1. cinnabar (mercury sulfide) (P3221), -1.6% (11-20) biaxial strain: LDA calculated min. direct gap 1.022 eV; vs experiment: unstrained HgS (red HgS, P3121): band gap 2.1 eV
2. Ba2LaTaO6 (R-3), +2.4% (10-10) biaxial strain: B1WC calculated min. direct gap 4.998 eV
3. zinc-blende boron phosphide (F-43m), -3.6% axial strain in the [001] direction: HSE06 calculated min. direct gap 3.931 eV; vs experiment: BP (F-43m): smallest direct gap 4.25 eV (film, photo- and electroreflectance)
4. ordered Al0.5In0.5WO4 (P-3m1): HSE06 calculated min. direct gap 5.448 eV
5. AuAlS2 (C2): PBE0 calculated min. direct gap 3.638 eV
6. ordered Sr2Si0.5Ge0.5O4 (F222): HSE06 calculated min. direct gap 5.483 eV
7. SrCa2As2 (P-3m1): WC calculated min. direct gap 1.624 eV
8. SiTe (silicon monotelluride) (Cmc21): rSCAN calculated min. direct gap 0.695 eV